First-principles data

## MoWS$_{4}$, nanosheet
r2SCAN+rVV10 results
calculated E$_{g}$ (direct): 1.857 eV

## Ge$_{9}$Si in R3m, biaxially strained by -3.6% in the (0001) plane, cell otherwise fixed
GGA-PBEsol results
energy difference ΔE with respect to the unstrained lattice: 36.40 meV/atom
mean in-plane stress σ$_{∥}$ (positive = tensile): -7.863 GPa

## AlGaNSb in R3m
GGA-PBE results
mass per unit volume: 4.908 g/cm^3
average nearest-neighbour interatomic distance: 2.137 angstrom
a-axis length: 3.715 angstrom
length of lattice vector c: 19.74 angstrom
⟨d⟩ from the Sb site to its 4 NNs: 2.648 angstrom

## PdP$_{2}$ in C2/c
PET-OMat-S (machine-learned potential) results
lowest optical phonon frequency at Γ (imaginary shown as negative): 123.5 cm^-1

## Cu$_{2}$CdO$_{3}$ in P3m1
WC results
near-Fermi-level density of states (DOS, window half-width ≈ 0.4 eV): 0.770 states/eV per atom
near-E$_{F}$ spin polarization: -6.85 %
largest single-site spin moment (m$_{max}$): 0.143 Bohr magnetons

## TiBaS$_{3}$ in Amm2
GGA-PBEsol results
a-axis length: 4.753 angstrom
lattice constant b: 6.759 angstrom
length of lattice vector c: 6.789 angstrom
mass per unit volume: 4.284 g/cm^3
average nearest-neighbour interatomic distance: 2.511 angstrom
closest interatomic contact involving titanium: 2.280 angstrom

## Ti$_{2}$YKO$_{6}$ in P4/mmm, cell parameters taken from KYSn$_{2}$O$_{6}$
GGA-PBE results
average nearest-neighbour interatomic distance: 2.187 angstrom
⟨d⟩ from the Ti site to its 6 NNs: 2.047 angstrom

## TiHf$_{2}$N$_{2}$O in I4/mmm
vdW-DF2 results
calculated energy band gap: 0.00 eV

## CdHgSSe in P3m1, +1.5% uniaxial strain along [11-20]
PET-OMat-S (machine-learned potential) results
energy difference ΔE with respect to the unstrained lattice: 0.859 meV/atom
uniaxial stress (tension positive): 0.647 GPa

## In$_{3}$TiN$_{4}$ in Pm$\bar{3}$m
SevenNet-l3i5 (machine-learned potential) results
G$_{Hill}$: 76.43 GPa
VRH Young's modulus: 202.6 GPa
C$_{11}$: 306.5 GPa
C$_{12}$: 137.1 GPa
C$_{44}$: 71.38 GPa

## Si$_{5}$GeN$_{8}$ in Cc, [001]–[010] shear strain: +4.5%
PET-OMAD-S (machine-learned potential) results
energy difference ΔE with respect to the unstrained lattice: 7.768 meV/atom
shear stress τ: 5.136 GPa

## Fe3CoPtNi in P3m1, -1.5% biaxial strain in the (0001) plane
EAM (force field) results
energy difference ΔE with respect to the unstrained lattice: 6.957 meV/atom
mean in-plane stress σ$_{∥}$ (positive = tensile): -6.603 GPa

## Hf3ZrO8 in P2/m
MACE-MPA-0 (machine-learned potential) results
remark: without LO-TO splitting
highest-frequency Γ mode without LO–TO splitting: 745 cm^-1

## TaSi$_{2}$C$_{3}$ in P3m1
SCAN results
near-Fermi-level density of states (DOS, window half-width ≈ 0.2 eV): 0.351 states/eV per atom

## Sb$_{2}$Se$_{2}$Te, nanosheet, +2.25% in-plane uniaxial strain perpendicular to the shortest lattice vector
r2SCAN+D4 results
conduction-band effective mass: 0.12 m0

## HfZrTiS6, two-dimensional (2D) nanosheet
GGA-PBE results
ionization potential: 6.24 eV

## cubic CaF$_{2}$, biaxially strained by +1% in the (111) plane, cell otherwise fixed
GGA-PBE results
calculated energy band gap: 7.63 eV
experiment: unstrained CaF2 (Fm-3m): band gap = 12.6 eV

## calcite-type TiBO3 in R-3c
r²SCAN results
V/N: 9.4 Å3/atom
experiment: volume = 9.42 Å³/atom (diffraction)

## Mo$_{2}$WTa$_{2}$ in Fmmm, -1.6% [001] uniaxial strain
PET-OMAD-S (machine-learned potential) results
energy difference ΔE with respect to the unstrained lattice: 2.544 meV/atom
uniaxial stress (tension positive): -3.187 GPa

## Hf10MnSn7 in P-31m
GGA-PBE results
a-axis length: 8.667 angstrom
length of lattice vector c: 5.877 angstrom

## Co$_{7}$Mn in Cmm2, +1% [100] uniaxial strain
MACE-MPA-0 (machine-learned potential) results
energy difference ΔE with respect to the unstrained lattice: 0.671 meV/atom
uniaxial stress (tension positive): 1.921 GPa

## BN, sheet
GGA-PBE results
a-axis length: 2.510 angstrom
average nearest-neighbour interatomic distance: 1.449 angstrom
thickness excluding van der Waals radii: 0.000 angstrom

## NiCoW$_{2}$ in Pmmm
RPBE results
remark: doubtful: it includes the strain energy of another functional's geometry
ΔH$_{f}$: 0.07 eV/atom

## spinel Al$_{2}$CdSe$_{4}$
GGA-PBE results
directionally averaged hole effective mass (harmonic mean): 0.562 m0
G$_{Hill}$: 25.98 GPa
VRH Young's modulus: 68.55 GPa
C$_{11}$: 79.87 GPa
C$_{12}$: 54.89 GPa

## MoWTe$_{4}$, nanosheet, ε$_{biax}$ = +2% in plane
DFT-LDA results
ionization potential: 5.09 eV

## Hf$_{2}$LaKO$_{6}$ in Amm2
SevenNet-0 (machine-learned potential) results
remark: without LO-TO splitting
highest-frequency Γ mode without LO–TO splitting: 747 cm^-1

## TiCo2Ta in P4/mmm
GGA-PBEsol results
near-Fermi-level density of states (DOS, window half-width ≈ 0.4 eV): 1.082 states/eV per atom
largest single-site spin moment (m$_{max}$): 0.834 Bohr magnetons

## TaSbO5 in I4mm, at 3 GPa
GGA-PBEsol results
a-axis length: 5.284 angstrom
length of lattice vector c: 9.091 angstrom
mass per unit volume: 5.008 g/cm^3
average nearest-neighbour interatomic distance: 1.889 angstrom
shortest O nearest-neighbour distance: 1.840 angstrom
distance from oxygen to the furthest atom in its first coordination sphere: 1.912 angstrom

## Al$_{2}$Ga$_{3}$InN$_{6}$ in R3, +3% (0001) biaxial strain
DFT-LDA results
conduction-band effective mass: 0.18 m0

## HgRu$_{3}$C in Pm$\bar{3}$m, -3% [110] uniaxial strain
r²SCAN results
near-Fermi-level density of states (DOS, window half-width ≈ 0.2 eV): 0.635 states/eV per atom

## Sb$_{2}$Se$_{3}$ in Pnma, +2% (100) biaxial strain
revTPSS results
directionally averaged hole effective mass (harmonic mean): 0.509 m0

## MoW$_{2}$O$_{9}$ in Cmmm, +1% (001) biaxial strain
MACE-MPA-0 (machine-learned potential) results
energy difference ΔE with respect to the unstrained lattice: 3.920 meV/atom
mean in-plane stress σ$_{∥}$ (positive = tensile): 3.940 GPa